formula, space group, case, lab value, method, remark, magnetic moment per atom [Bohr magnetons per atom]
Co₄PtNi₄, #139, -, -, GAM, -, 1.15
PdRu6Sn4, P3m1, -, -, DFT (LDA), -, 0.00
Cs₂LiFeCl₆, #225, -, -, optPBE-vdW, not the ground state, 0.50
HfFe₂In, #123, constrained to the TiFe₂In lattice, -, MS0, -, 0.81
Sc₂TiGe, #63, -, -, DFT-r2SCAN, -, 0.90
Pr₂SeH₄, #166, -, -, DFT-r2SCAN, -, 0.57
TaWV₂S₈, #156, -, -, r²SCAN+D3(BJ), -, 0.21
URhAl, #189, [0001] axis strained uniaxially by +2.25%, "unstrained URhAl (P-62m): saturation moment per atom 0.35 μB (single crystal, 2 K, SQUID magnetometry)", optB88-vdW, -, 0.63
MnNi3Pd, I4mm, -, -, HSEsol, -, 1.31
ScCu2TaO6, R3, -, -, MGGAC, -, 0.02
C₈H₃₂B₆CrO₂, #14, at 6 gigapascals, -, DFT-PBEsol, "not the ground state; doubtful: the run may have ended in a false, metastable or unconverged electronic or spin state", 0.04
HfCoCu₄, #216, -, -, MS1, -, 0.25
RbB₂VO₆, #31, -, -, DFT-r2SCAN, -, 0.00
CaRuPb₂O₆, #148, -, -, DFT (LDA), -, 0.09
FeIr6Cu, P4/mmm, -1.2% uniaxial strain along [110], -, HSE12s, -, 0.86
CsRb2IrO4, I-4m2, -, -, vdW-DF2, -, 0.25